DFT results

high-temperature clinoenstatite (magnesium metasilicate), (001) face, 7.4 Å film by HSE06@PBE => calculated band-gap energy 4.9 eV; vs experimental value: bulk MgSiO3 (enstatite, Pbca): band gap = 8.8 eV (300 K, normal-incidence specular reflectance)
HfTaS2Se2 (Pm, monoclinic), 2D sheet, 2 layers by PBE+D3(BJ) => calculated band-gap energy 0.0 eV
Pb2SeTe (R-3m) by DFT-PBEsol => calculated band-gap energy 0.4 eV; vs experimental value: PbSe0.5Te0.5 (alloy, Fm-3m): band gap = 0.3 eV (300 K, optical gap)
zinc-blende ZnSe(110), 12.0 Å film by DFT-PBE => calculated band-gap energy 1.8 eV; vs experimental value: bulk ZnSe (cubic, F-43m): band gap = 2.8 eV